First-principles data

trigonal ordered In0.5Al0.5N [P3m1], -1.2% (10-10) biaxial strain by CHGNet 0.3.0 (machine-learned potential) => volume 13.1 Å³ per atom
D022 TaAl3 [I4/mmm] by PBE+rVV10L => density of states within about 0.2 eV of the Fermi level 0.162 states/eV per atom, mean Fermi velocity 3.423 10⁵ m/s, Drude plasma energy (mean over directions) 1.965 eV, Drude plasma energy (in the basal plane) 1.905 eV, Drude plasma energy (along c) 2.081 eV, resistivity times mean free path, ρλ (mean over directions) 48.30 10⁻¹⁶ Ω m²
monoclinic BaMg2BiAs (barium magnesium bismuth arsenide) [C2/m] by DFT (LDA) => volume 28.9 Å³ per atom
2H-silicon, +3% (0001) biaxial strain, out-of-plane dimension fixed by PET-OMAD-S (machine-learned potential) => energy relative to the unstrained cell 22.64 meV/atom, mean in-plane stress, positive in tension 5.814 GPa
Cu3Au-type HfRh3 by DFT-r2SCAN => phonon-limited resistivity at 300 K 11.4 μΩ cm
rhombohedral TaWMoC2 (tantalum tungsten molybdenum carbide) [R3m] by DFT (LDA) (remark: doubtful: it includes the strain energy of another functional's geometry) => formation energy -0.18 eV per atom
rhombohedral ordered Sc0.5Al0.5N [R3m] by DFT-PBEsol => volume 12.4 Å³ per atom
delafossite CuInO2 [R-3m] by DFT-PBEsol => bulk modulus 134 GPa
trigonal ordered Ge0.25Si0.75 [P3m1] by DFT-r2SCAN => hole mass (harmonic mean over directions) 0.214 m_e
trigonal CaBe2As2 (calcium beryllium arsenide) [P-3m1] by GW (G₀W₀@PBE) => computed band gap 1.40 eV
smithsonite (ZnCO3) [R-3c] by DFT-PBEsol (remark: without LO-TO splitting) => highest zone-center phonon 1404 cm⁻¹; vs experimental value: highest zone-centre phonon 1408 cm⁻¹ (powder, Raman)
rutile-type iridium oxide, under 3 GPa pressure by DFT-PBEsol => resistivity times mean free path, ρλ (along c) 15.38 10⁻¹⁶ Ω m²
LaI [P63/mmc] by DFT-r2SCAN => density of states within about 0.2 eV of the Fermi level 0.481 states/eV per atom, mean Fermi velocity 3.752 10⁵ m/s
hexagonal Ta2MoN3 (tantalum molybdenum nitride) [P-62m] by DFT-PBEsol => lowest optical phonon at the zone centre (negative if imaginary) 175.4 cm⁻¹
rock-salt strontium selenide [Fm-3m] by DFT (LDA) => hole mass (harmonic mean over directions) 0.387 m_e, shear modulus (Hill average) 31.55 GPa, Young's modulus (Hill average) 78.28 GPa, elastic constant C11 120.3 GPa, elastic constant C12 15.23 GPa
trigonal YAlN2 (yttrium aluminum nitride) [P3m1], +3% (0001) biaxial strain by PBEsol+SOC (remark: doubtful) => hole mass (harmonic mean over directions) 1.806 m_e
fcc silver, under 1.5 GPa pressure by DFT-r2SCAN => electron-phonon coupling constant λ 0.133, electrons' mean free path at 300 K 52.33 nm; vs experimental value: Ag (Fm-3m) at ambient pressure: electron–phonon coupling constant 0.13 (recommended thermodynamic lambda)
cubic TaWMo2 intermetallic [F-43m] by DFT-r2SCAN => volume 16.2 Å³ per atom
Ti2CSn MAX phase [P63/mmc], -1% uniaxial deformation along [0001] by DFT-PBEsol => resistivity from phonons at 300 K (in the basal plane) 10.67 μΩ cm, electron-phonon coupling constant λ 0.243, electrons' mean free path at 300 K 10.77 nm
InAl3P4 [R3m] by DFT-PBEsol => hole mass (harmonic mean over directions) 0.335 m_e, shear modulus (Hill average) 41.54 GPa, Young's modulus (Hill average) 106.4 GPa, elastic constant C11 144.2 GPa, elastic constant C12 53.32 GPa
rock-salt zinc oxide, under 3 GPa pressure by PET-OMAD-S (machine-learned potential) => bulk modulus 202 GPa; vs experimental value: ZnO (Fm-3m): bulk modulus 194 GPa (powder, 300 K, high-pressure X-ray diffraction)
half-Heusler ZrCoAs by AM05 => electron effective mass 2.34 electron masses
tetragonal ZrO2 (zirconia) [P42/nmc], +3% strain along the [110] axis, no transverse cell relaxation by DFT-PBEsol => energy relative to the unstrained cell 13.35 meV/atom, uniaxial stress, positive in tension 13.11 GPa
MoHfC2 [P-3m1], on the lattice of MoVC2 by DFT-PBEsol => mean distance to the nearest neighbour 2.117 Å, mean distance from the Hf site to its 6 nearest neighbours 2.202 Å
tetragonal TiSb2 (titanium diantimonide) [I4/mcm], +1% (001) biaxial strain by DFT-PBEsol => energy relative to the unstrained cell 2.601 meV/atom, mean in-plane stress, positive in tension 1.886 GPa
Al [Fm-3m], at 12 GPa by DFT-r2SCAN => phonon-limited resistivity at 300 K 1.3 μΩ cm; vs experimental value: Al (fcc, Fm-3m) at ambient pressure: resistivity 2.67 μΩ cm (293 K)
cubic Ca3MgS4 (calcium magnesium sulfide) [Pm-3m] by DFT-PBEsol => density 2.657 g/cm³, mean distance to the nearest neighbour 2.772 Å, lattice constant a 5.545 Å, mean distance from Ca to its 6 nearest neighbours 2.772 Å, mean distance from Mg to its 6 nearest neighbours 2.772 Å
tetragonal InAl2P2As [I-4m2] by rSCAN (remark: doubtful: it includes the strain energy of another functional's geometry) => formation energy -0.59 eV per atom
cubic ordered Mg2Si0.75Ge0.25 [Pm-3m] by DFT (LDA) => transverse speed of sound in a polycrystal 4.402 km/s, elastic Debye temperature 527.2 K
NiAs-type SnCu, -1% uniaxial deformation along [0001] by DFT-PBE => density of states within about 0.2 eV of the Fermi level 0.327 states/eV per atom, mean Fermi velocity 11.64 10⁵ m/s
trigonal Au2AgIn intermetallic [P3m1] by DFT-PBEsol => volume 18.2 Å³ per atom
α-calcium fluoride, under 20 GPa pressure by GLLB-SC => hole mass (harmonic mean over directions) 2.108 m_e